Calculations on a neutral Ag vacancy in AgScTe2 (P-3m1) (Ag-rich) with r2SCAN+rVV10 yield a formation energy of -0.11 eV.
With the study of a defect (r2SCAN, against HSE06's band edges), we obtain for a substitutional Cd impurity at the Ge site (CdGe) in orthorhombic Ag$_2$GeS$_3$ (Cmc2$_1$) a defect's formation energy in mid-gap, under the growth that favours it of 1.83 eV and a defect's formation energy in mid-gap on its cheapest site, under the growth that favours it of 1.83 eV.
Calculations on rhombohedral TiSc$_8$N$_6$ (R$\bar{3}$) with r2SCAN+rVV10 yield a volume of 13.7 Å³/atom.
Calculations on triclinic V$_4$Mg$_3$YO$_{12}$ (P1) with DFT (r2SCAN) yield a largest atomic moment of 1.17 μB and a magnetisation of 0.18 T.
Calculations on 1T-TaSe$_2$ with r2SCAN+rVV10 yield a magnetic moment of 0.00 μB/atom.
Calculations on triclinic Zr$_3$CoBa$_2$F$_{20}$ (P1) with DFT (r2SCAN) yield a density of 4.24 g/cm³, an energy above competing phases of 61 meV/atom and a cohesive energy of 5.33 eV/atom.
With DFT (PBEsol), we obtain for Ti2TaC2 (C2/c) a magnetic moment of 0.00 μB/atom.
With DFT (r2SCAN), we obtain for tetragonal Zr$_3$Th$_2$Si$_4$ (P4$_1$2$_1$2) a density of 7.42 g/cm³, an energy above competing phases of -46 meV/atom, a cohesive energy of 6.20 eV/atom and a states at Fermi level of 0.62 per eV per atom.
Calculations on cubic Co$_4$YSm (F$\bar{4}$3m) with DFT (r2SCAN) yield a density of 8.41 g/cm³, an energy above competing phases of 74 meV/atom and a states at Fermi level of 1.04 per eV per atom.
With rev-vdW-DF2, we obtain for BiS2 (C2/m) an exfoliation energy of 29.6 meV/Å².
With r2SCAN+rVV10, we obtain for VNi12Ge3 (P4/mmm) a formation energy of -0.25 eV/atom.
With hybrid DFT (HSE06), we obtain for Sn3Se3S (P21/m) a theoretical least direct gap of 0.30 eV.
With DFT (r2SCAN), we obtain for the (100) surface plane of cubic La$_3$AsS$_3$ (P2$_1$3) (remark: on (100), with the saddle 0.34 eV below the gas) a barrier to splitting gaseous NH3 in r2SCAN of 0.00 eV.
With hybrid DFT (HSE06), we obtain for ZnSiAsP (I212121) a theoretical least direct gap of 1.87 eV and a theoretical band gap with spin-orbit coupling of 1.77 eV.
Calculations on tetragonal WRu$_2$Si (P4/mmm) with DFT (r2SCAN) yield a formation energy of -0.36 eV/atom.
With DFT (r2SCAN), we obtain for Zr as a dilute alloying solute in trigonal Co$_4$Fe$_3$Ge$_2$ (P$\bar{3}$m1) a heat of solution of Zr of -0.25 eV, a heat of solution of Zr at saturation of 1.71 eV and a change of volume by one atom of Zr of 9.8 Å³.
Calculations on Na in an interstitial position ($\mathrm{Na_{i}}$) in Ruddlesden–Popper Ti$_3$Sr$_4$O$_{10}$ with DFT (r2SCAN) (remark: may include the filling of a band) yield a binding energy of one added Na atom of -1.88 eV and a voltage for one added Na atom of -1.88 V.
With r2SCAN+rVV10, we obtain for PbTb2Se4 (P2/m) a density of 6.73 g/cm³ and an energy above competing phases of 40 meV/atom.
With DFT (r2SCAN), we obtain for rhombohedral Zn$_3$RhCa$_2$ (R$\bar{3}$m) a magnetic moment of 0.00 μB/atom.
With a learned potential (on structures that it relaxed and DFT didn't), we obtain for tetragonal WCaO$_4$ (ion: H, by: interstitial, directions: 3) a migration barrier for interstitial H in all three directions, by a learned potential of 0.631 eV.
Calculations on hexagonal Ru$_5$Ni (P$\bar{6}$2m) with DFT (r2SCAN) yield a volume of 13.0 Å³/atom.
In the lab, CaSi2O5 (C2/c) shows a volume of 10.00 Å³/atom (diffraction). With DFT (r2SCAN), we obtain for CaSi2O5 (P-1) a volume of 10.3 Å³/atom.
With DFT (r2SCAN), we obtain for the (101) surface plane of tetragonal Al$_2$ZnSiN$_4$ (I$\bar{4}$2m) a surface energy of 2.97 J/m2.
Calculations on interstitial Zn in CaLu2O4 (Pnma) with the study of a defect (r2SCAN, against HSE06's band edges) yield a defect's formation energy in mid-gap, under the growth that favours it of 3.13 eV and an interstitial's formation energy in mid-gap, from its element of 3.13 eV.
With an optimally tuned hybrid (PBE-based, with a spin-orbit correction), we obtain for MgSn2O5 (Cmcm) a theoretical excess of the least direct gap over the band gap, by the optimally tuned hybrid of 0.17 eV.
In the lab, Al0.5In0.5N (alloy, wurtzite, P63mc) shows an optical gap of 2.56 eV (film, sputtered on sapphire, degenerate n-type 10^20-10^21 cm-3, Burstein-Moss shifted). Calculations on InAlN2 (Pmc21) with hybrid DFT (HSE06) yield a theoretical band gap of 2.56 eV.
Calculations on YW15C16 (Fmm2) with DFT (r2SCAN) yield a density of 14.76 g/cm³, an energy above competing phases of 148 meV/atom, a cohesive energy of 7.73 eV/atom and a states at Fermi level of 0.26 per eV per atom.
Calculations on Ra8Ga8O19 (C2/m) with hybrid DFT (HSE06) yield a volume of 16.6 Å³/atom.
With DFT (r2SCAN), we obtain for rhombohedral Ga$_4$AuPd$_3$ (R3) a magnetic moment of 0.00 μB/atom.
With DFT (PBEsol), we obtain for the (101) surface of ZrAuGa2 (P4/mmm) a surface energy of 1.58 J/m2.
Calculations on Ca3Ta2O8 (I41/a) (gap: HSE06) with the Bethe-Salpeter equation (on r2SCAN's bands, from HSE06's gap) yield a photon energy of the first bright exciton (counted from HSE06's gap) of 4.83 eV.
With DFT (r2SCAN), we obtain for the (001) surface of Bi3AsSe3 (P21/m) an ionization potential of 5.16 eV.